Crystal; Symmetry; Case; Method; Remark; Result; lab value
Cs₂WI₆; Fm3̄m, #225; -; PBEsol; -; "isotropic Poisson ratio (VRH) 0.279; speed of sound (longitudinal, polycrystalline) 1.950 km/s; vt (polycrystal) 1.079 km/s; θD^el 105.2 K"; -
cubic SrTiO₃; -; pressure: 4.5 GPa; rVV10; -; "isotropic Poisson ratio (VRH) 0.247; speed of sound (longitudinal, polycrystalline) 8.305 km/s; vt (polycrystal) 4.813 km/s; θD^el 695.0 K"; "SrTiO3 (Pm-3m): Debye temperature 515 K (from heat capacity below 9 K, on a single crystal); SrTiO3 (Pm-3m) at ambient pressure: Poisson's ratio 0.232 (bulk); SrTiO3 (perovskite, Pm-3m): longitudinal speed of sound 8.03 km/s (isotropic aggregate value), transverse speed of sound 4.77 km/s (isotropic aggregate value)"
Mg₃CuO₄; Pm3̄m, #221; -; r²SCAN; -; "isotropic Poisson ratio (VRH) 0.235; speed of sound (longitudinal, polycrystalline) 8.609 km/s; vt (polycrystal) 5.064 km/s; θD^el 797.3 K"; -
cubic perovskite SrWO₃; -; -; r²SCAN; -; "isotropic Poisson ratio (VRH) 0.326; speed of sound (longitudinal, polycrystalline) 6.223 km/s; vt (polycrystal) 3.165 km/s; θD^el 452.5 K"; -
Li6MnCl8; Fm-3m; -; RPBE; -; "isotropic Poisson ratio (VRH) 0.230; speed of sound (longitudinal, polycrystalline) 4.545 km/s; vt (polycrystal) 2.691 km/s; θD^el 326.5 K"; -
ZnTe; F-43m; -; WC; -; "isotropic Poisson ratio (VRH) 0.294; speed of sound (longitudinal, polycrystalline) 3.809 km/s; vt (polycrystal) 2.056 km/s; θD^el 225.6 K"; Poisson's ratio 0.31, longitudinal speed of sound 3.8 km/s (298 K), Debye temperature 225 K (cubic, single crystal)
MgTe; Fm3̄m, #225; -; r²SCAN; -; "isotropic Poisson ratio (VRH) 0.224; speed of sound (longitudinal, polycrystalline) 4.473 km/s; vt (polycrystal) 2.669 km/s; θD^el 295.9 K"; -
gray tin (Sn); -; -; PBE; -; "isotropic Poisson ratio (VRH) 0.247; Vickers hardness (empirical model) 3.144 GPa; speed of sound (longitudinal, polycrystalline) 3.421 km/s; vt (polycrystal) 1.983 km/s; θD^el 196.2 K"; "Debye temperature 210 K (gray, calorimetric, low-temperature limit); Sn (I41/amd): Vickers hardness 0.0696 GPa (polycrystal, load 0.49 N, Vickers microhardness), longitudinal speed of sound 3.38 km/s (293 K), transverse speed of sound 1.7 km/s; Sn (tetragonal, I41/amd): Poisson's ratio 0.33 (298 K)"
Sr2GaTaO6; Fm-3m; -; PBEsol; -; "isotropic Poisson ratio (VRH) 0.268; speed of sound (longitudinal, polycrystalline) 6.595 km/s; vt (polycrystal) 3.715 km/s; θD^el 533.5 K"; -
MnFePt6; Fm-3m; on the lattice of MnFeNi6; PBE; -; "isotropic Poisson ratio (VRH) 0.350; speed of sound (longitudinal, polycrystalline) 6.946 km/s; vt (polycrystal) 3.340 km/s; θD^el 498.9 K"; -
cubic perovskite CaTiO₃; -; -; PW91; -; "isotropic Poisson ratio (VRH) 0.253; speed of sound (longitudinal, polycrystalline) 9.045 km/s; vt (polycrystal) 5.201 km/s; θD^el 757.8 K"; "CaTiO3 (Pnma): Debye temperature 750 K; CaTiO3 (orthorhombic, Pnma): transverse speed of sound 5.07 km/s (polycrystal); CaTiO3 (perovskite, Pnma): Poisson's ratio 0.25, longitudinal speed of sound 8.84 km/s (isotropic aggregate)"
TiC; Fm-3m; on the lattice of VC; LDA; -; "isotropic Poisson ratio (VRH) 0.256; speed of sound (longitudinal, polycrystalline) 11.80 km/s; vt (polycrystal) 6.760 km/s; θD^el 1093 K"; unstrained TiC (Fm-3m): Poisson's ratio 0.19 (ceramic, 298 K, hot-pressed, pulse echo overlap), longitudinal speed of sound 10.09 km/s (ceramic, 96% dense, pulse-echo ultrasonic), transverse speed of sound 6.1 km/s (ceramic, 96% dense, pulse-echo ultrasonic), Debye temperature 935 K (300 K)
ZnCl₂; I4̄2d, #122; -; PBE; doubtful; isotropic Poisson ratio (VRH) 0.219; -
IrBi₃; Im3̄, #204; -; PBEsol; -; "isotropic Poisson ratio (VRH) 0.286; speed of sound (longitudinal, polycrystalline) 3.458 km/s; vt (polycrystal) 1.891 km/s; θD^el 206.2 K"; -
GaAlO3; Pm-3m; on the lattice of InAlO3; PBEsol; -; "isotropic Poisson ratio (VRH) 0.323; speed of sound (longitudinal, polycrystalline) 7.098 km/s; vt (polycrystal) 3.627 km/s; θD^el 562.5 K"; -
Ba₂ZrSnO₆; Fm3̄m, #225; -; PBEsol; -; "isotropic Poisson ratio (VRH) 0.251; speed of sound (longitudinal, polycrystalline) 6.509 km/s; vt (polycrystal) 3.752 km/s; θD^el 511.0 K"; -